rVV10 predicts that TaNb2WSe8 (Pmm2, no. 25) has a volume of 23 Å³ per atom.
PBEsol predicts that Mo3Ru3Co2 (Pmm2, no. 25) has a lattice constant a of 2.695 Å, a lattice constant b of 4.284 Å, a lattice constant c of 9.264 Å, a density of 11.01 g/cm³ and a mean distance to the nearest neighbour of 2.577 Å.
r²SCAN+rVV10 predicts that C7H8O2Te (P-1, no. 2) has a volume of 10 Å³ per atom.
EAM (force field) predicts that Ag7Cu (I4/mmm, no. 139) has a bulk modulus of 112 GPa.
LDA gives GeSSe (I212121) a mean electron mass of 0.66 electron masses.
PBEsol gives Au4Ag2Bi3 (C2/m, no. 12) a volume of 21 Å³ per atom.
vdW-DF-cx gives Li4SiGeS6 (Cm, no. 8) (biaxially strained by +3% in the (001) plane) an energy relative to the unstrained cell of 7.375 meV/atom and a mean in-plane stress, positive in tension of 1.907 GPa.
HSE06 gives LiAuH2 (R-3m, no. 166) a calculated smallest direct gap of 1.232 eV and a hole mass (harmonic mean over directions) of 0.145 m_e.
r2SCAN predicts that Sc3Zr2Co2 (C2/m, no. 12) has a volume of 20 Å³ per atom.
PET-OMat-S+D3(BJ) (machine-learned potential) gives InAlTeSe2 (Cm, no. 8) (remark: without LO-TO splitting) a top optical phonon of 385 cm⁻¹.
LDA predicts that YCo2P2 (I4/mmm) has a bulk modulus of 177 GPa.
TM predicts that ordered In0.4Al0.6N (C2/m, no. 12) (under biaxial strain of +2% in the (001) plane, other dimensions fixed) has a mean electron mass of 0.19 electron masses.
PET-MAD-S 1.6 (machine-learned potential) predicts that In2BP2As (Cm, no. 8) (remark: without LO-TO splitting) has a top optical phonon of 663 cm⁻¹.
r2SCAN gives Ba3Ni2O6 (I4/mmm) (-1.6% biaxial strain in the (100) plane) a density of states within about 0.4 eV of the Fermi level of 0.514 states/eV per atom, a spin polarisation near the Fermi level of 29.46 %, a largest spin moment on one atom of 0.953 μB, an energy relative to the unstrained cell of 4.231 meV/atom and a mean in-plane stress, positive in tension of -2.624 GPa.
PBEsol gives SnB2MoO6 (R-3, no. 148) a net moment of 0.2 μB per atom.
HSEsol gives TiVCr (Imma, no. 74) (at the lattice parameters of TiTaCr) a calculated band gap of 0.0 eV.
GW (G₀W₀@r²SCAN) predicts that Ca2PbO4 (I4/mmm) has a calculated smallest direct gap of 3.208 eV.
PBEsol predicts that BaEr2MnO5 (Immm, no. 71) has a volume of 13 Å³ per atom.
Experiment gives unstrained Al2SiO5 (P-1) a volume of 9.17 Å³/atom (298 K, diffraction). PBEsol gives kyanite (Al2SiO5) (P-1) (+1.5% uniaxial strain along [010]) a volume of 9 Å³ per atom.
PBEsol predicts that Ti3SnO (Pm-3m) has a lattice constant a of 4.157 Å, a density of 6.435 g/cm³ and a mean distance to the nearest neighbour of 2.251 Å.
PBEsol+DMFT gives MgSr2PdO5 (Immm) a largest lasting moment of a d shell in the paramagnet of 0.008 μB and a largest instantaneous moment of a d shell of 1.097 μB.
r2SCAN gives Sc3S (R-3c, no. 167) an energy of formation of -1.0 eV per atom.
HSE06+D3(BJ) gives C12H24N2S2 (P-1, no. 2) a volume of 9 Å³ per atom.
SevenNet-l3i5 (machine-learned potential) gives TaCr5 (Cmmm, no. 65) a lowest optical phonon at the zone centre (negative if imaginary) of 93.06 cm⁻¹.